Crystal	Symmetry	System	Theory	Remark	Computed band gap [eV]	measured
Hf6CN5	P-3m1	+1% uniaxial strain along [1-100]	r2SCAN+rVV10	-	0.00	-
Br1 Cs1 Ge1 I2	Pmmm	uniaxial strain ∥ [100]: +2%	GW (G₀W₀@PBE)	-	2.45	-
pyrochlore indium digermanate	-	-0.5% (110) biaxial strain	r²SCAN	-	2.11	unstrained In2Ge2O7 (C2/m): band gap = 4.43 eV
Ge1 Hf2 O8 Sn1	Cmmm	+1% (001) biaxial strain, out-of-plane dimension fixed	HSE06@PBE	-	3.68	-
Pt3Hg	Pm-3m	-0.8% biaxial strain in the (111) plane	WC	-	0.00	-
Pb1 Se4 Sn1 Zn1	I-4	-	r²SCAN	-	0.86	-
As1 In1 P1 Sb1	Pmm2	-	HSE06+SOC	-	0.00	-
Hf1 O8 Si3	Immm	-	r²SCAN	-	4.25	-
Ca3SbN	Pm-3m	-2% uniaxial strain along [110]	GW (G₀W₀@PBE)	-	0.71	-
H1 Lu1 O2	Pa-3	-	HSE06	-	6.56	-
B2 GdZn	-	at p = 4 GPa	LDA	-	0.00	-
Br1 Mn1 O1	-	nanosheet	PBEsol	-	0.00	-
Cr2 Gd1 K1 O6	P4/mmm	-4.5% (001) biaxial strain	SCAN	-	0.00	-
HfZrGeSiO8	I-4	-	HSE06@PBE	-	6.23	-
layered lithium niobite	-	-	HSE06@PBE	-	2.38	-
Mo1 S1 Se1	P3m1	-	GFN1-xTB (tight binding)	doubtful: it relaxed to a cell whose proportions differ from the given one's by over 8%	0.23	Mo1 S1 Se1 (P3m1): band gap = 1.96 eV (film, 1 layer, 13 K, scanning tunnelling spectroscopy)